Calculated properties

Formula & Space group & Case & Functional & Remark & Volume [Å³/atom] & expt. \\
\hline
AgAl2S4 & P-42m & - & GGA-PBEsol & - & 21 & - \\
Ti6CoPt & I4/mmm & -2% biaxial strain in the (001) plane & MACE-MPA-0 (machine-learned potential) & - & 16 & - \\
Cd3PbTe4 & P-43m & - & r2SCAN meta-GGA & - & 38 & - \\
SnB₂MoO₆ & R3̄, no. 148 & - & r2SCAN meta-GGA & - & 12 & - \\
AuSbAs & P2₁3, no. 198 & at 4 GPa & PET-OMat-S (machine-learned potential) & - & 22 & - \\
MgZn5S5Se & P3m1 & - & DFT-LDA & - & 20 & - \\
Mn₃Ge & Pm3̄m, no. 221 & uniaxially strained by +3% along [001] & GGA-PBEsol & - & 12 & - \\
IrF2I2 & Cmmm & - & rVV10 & doubtful: it relaxed to a cell whose proportions differ from the given one's by over 8% & 21 & - \\
SiH₂Br₂ & C2/c, no. 15 & at 4 GPa & rVV10 & - & 17 & - \\
Ta₂Nb₉ & C2/m, no. 12 & uniaxially strained by +4.5% along [001] & PET-OMAD-S (machine-learned potential) & - & 18 & - \\
PbO (lead(II) oxide) & Fm3̄m, no. 225 & - & AM05 & - & 18 & PbO (P4/nmm): volume 19.68 Å³/atom (77 K, diffraction) \\
VP (vanadium phosphide) & I4₁md, no. 109 & - & SevenNet-l3i5 (machine-learned potential) & - & 13 & VP (P63/mmc): volume 13.62 Å³/atom (diffraction) \\
C2H6Hg & P21/c & - & rVV10 & - & 11 & - \\
RhCo₅Ir₃ & Imm2, no. 44 & - & GGA-PBEsol & doubtful & 12 & - \\
In₂Al₂BP₅ & Cm, no. 8 & +1.2% biaxial strain parallel to (010) & r2SCAN meta-GGA & - & 21 & - \\
Rb2SiH5F & I4mm & - & AM05 & - & 15 & - \\